Calculated properties

formula & space group & system & functional & volume [Å³/atom] & measured \\
\hline
BaAgAsO4 & Cmcm & - & N12 & 16.6 & - \\
NbCoMo$_{4}$ & No. 35 & under biaxial strain of +2.4% in the (001) plane & DFT (r2SCAN) & 15.4 & - \\
SrNbO$_{3}$ & No. 74 & - & MACE-MPA-0 (machine-learned potential) & 13.4 & SrNbO3 (Pnma): volume 13.07 Å³/atom (diffraction) \\
beta-tellurium(VI) oxide & - & - & DFT (r2SCAN) & 11.5 & volume 11.35 Å³/atom (diffraction) \\
GaAl$_{2}$N$_{3}$ & No. 156 & ε_[0001] = -3%, uniaxial & DFT-PBEsol & 10.6 & - \\
InGa$_{2}$AlSb$_{2}$As$_{2}$ & No. 8 & ε_[001] = -3%, uniaxial & DFT (LDA) & 25.9 & - \\
RbKZn$_{2}$Sb$_{2}$ & No. 164 & - & DFT (r2SCAN) & 32.4 & - \\
CsHO & No. 36 & under biaxial strain of +3% in the (001) plane & DFT-PBEsol & 18.0 & - \\